crystal & symmetry & theory & result & measured \\
\hline
Au$_{5}$Eu & P6/mmm & r²SCAN & site magnetic moment (max.) 6.86 μB; magnetic polarization J 0.66 T; abs(P(E$_{F}$)) 31 %; E(lowest non-FM order) − E(FM) 6 meV per magnetic atom & ordered moment 7 μB (single crystal, for Eu, 2 K, saturation magnetisation), net moment 1.17 μB/atom (at 2 K, by magnetisation measurements, on a single crystal) \\
Sc$_{4}$Ce$_{3}$O$_{12}$ & R3 & r²SCAN & formation energy per atom -3.7 eV/atom & - \\
Al$_{2}$O$_{2}$ClF & P2$_{1}$/m & r²SCAN+rVV10 & formation energy per atom -3.1 eV/atom & - \\
CeSc$_{3}$B$_{4}$O$_{12}$ & R32 & GGA-PBE & mean atomic volume 11 Å^3/atom & volume 11.03 Å³/atom (diffraction) \\
Mn2VSe3 & P63/mcm & r²SCAN & formation energy per atom -1.0 eV/atom & - \\
AuMgY & P$\bar{6}$2m & r²SCAN & mean atomic volume 23 Å^3/atom & - \\
Cr$_{4}$O$_{11}$ & P1 & r²SCAN & net magnetization 0.0 μ_B/atom & - \\
pyrochlore Lu$_{2}$Ge$_{2}$O$_{7}$ & - & GGA-PBEsol & mean atomic volume 11 Å^3/atom & Lu2Ge2O7 (P41212): volume 12.43 Å³/atom (diffraction) \\